CoIn2 (space group Fddd), (100) surface, 3.9 Å film by PBEsol => net magnetic moment 0.32 μB/atom
(010)-oriented Sc$_3$Mn$_2$PdGe$_3$ surface (space group Amm2), 16.9 Å thin film by HSE03 (remark: not the ground state) => net magnetic moment 0.92 μB/atom
(110)-oriented LiBa$_2$RuO$_6$ surface (space group Fm-3m), 5.6 Å thin film by HISS => net magnetic moment 0.10 μB/atom
(10-10)-oriented FeCo$_5$ surface (space group P-62m), 14.8 Å thin film by LDA => net magnetic moment 1.73 μB/atom
FeCo$_4$Ir$_7$ (space group P2/m) by HSEsol => net magnetic moment 1.10 μB/atom
(10-10)-oriented Sc$_2$Mn$_3$Ge surface (space group P6$_3$/mmc), 4.2 Å thin film by r2SCAN => net magnetic moment 1.19 μB/atom
(010)-oriented Ru$_2$Co$_3$Ni$_2$ surface (space group Cm), 8.9 Å thin film by HSE06 => net magnetic moment 1.62 μB/atom
MgMnNi2N (space group P4/mmm, tetragonal) by PBEsol+SOC => net magnetic moment 0.54 μB/atom
Mg$_5$VO$_6$ (space group C2/m) by HSEsol => net magnetic moment 0.25 μB/atom
(110)-oriented B2 SmTl surface, 11.0 Å thin film by PBEsol => net magnetic moment 3.05 μB/atom
CoCu8 (space group I4/mmm), (100) surface, 11.3 Å film by r2SCAN => net magnetic moment 0.20 μB/atom
Na$_4$LiRuO$_4$ (space group C2) by HSE06 => net magnetic moment 0.30 μB/atom
CuV$_2$F$_{12}$ (space group P-1), isolated sheet, 2L by r2SCAN+D3(BJ) => net magnetic moment 0.07 μB/atom
(100)-oriented MnAl$_3$ surface (space group P4$_2$/mnm), 9.3 Å thin film by r2SCAN (remark: doubtful) => net magnetic moment 0.36 μB/atom
Fe$_5$Co$_4$Ni (space group P4/m) by PBEsol+SOC => net magnetic moment 2.10 μB/atom; vs experimental value: Fe5Co4Ni (alloy, Im-3m): saturation moment per atom 2.126 μB (300 K, VSM saturation at room temperature)
(10-10)-oriented BaMnP$_2$Se$_8$ surface (space group P-3), 10.5 Å thin film by PBEsol => net magnetic moment 0.25 μB/atom
(101)-oriented FeCo$_4$ surface (space group I4/m), 7.6 Å thin film by LDA => net magnetic moment 1.95 μB/atom
(100)-oriented Sr$_2$Mn$_3$As$_2$O$_2$ surface (space group I4/mmm), 3.9 Å thin film by r2SCAN => net magnetic moment 1.66 μB/atom
Co3PdNi2 (space group P-6m2), (11-20) surface, 6.3 Å film by r2SCAN => net magnetic moment 1.29 μB/atom
(11-20)-oriented KRhF$_6$ surface (space group R-3), 7.5 Å thin film by HSE12s => net magnetic moment 0.25 μB/atom
TiCr$_3$CuTe$_8$ (space group R3m) by vdW-DF-C09 => net magnetic moment 0.62 μB/atom
Co$_3$NiCu$_2$ (space group Pm) by r2SCAN => net magnetic moment 1.05 μB/atom
Sc$_3$Ga, (10-10) thin film, ~11 Å thick, outermost Sc replaced by Ti by r2SCAN => net magnetic moment 0.92 μB/atom
Co2Ge, (100) film, about 7 Å thick, with Ni for the outermost Co by r2SCAN => net magnetic moment 0.67 μB/atom
MnSnNi$_6$ (space group Fm-3m) by LDA => net magnetic moment 0.55 μB/atom
AgMnSe$_2$ (space group P-3m1) by optB88-vdW => net magnetic moment 1.00 μB/atom
K$_2$CoF$_6$ (space group Fm-3m) by rSCAN => net magnetic moment 0.56 μB/atom
CoCuAl (space group P2$_1$/m) by r2SCAN => net magnetic moment 0.57 μB/atom
(110)-oriented Mn$_2$FeGe surface (space group F-43m), 4.0 Å thin film by WC => net magnetic moment 2.17 μB/atom
IrCoCuAl, (110) thin film, ~8 Å thick by LDA => net magnetic moment 0.33 μB/atom
GeCr$_2$VSeS$_5$ (space group P1) by PBEsol => net magnetic moment 0.73 μB/atom
MnC2O6 (space group R-3, rhombohedral) by MS-B86bl => net magnetic moment 0.33 μB/atom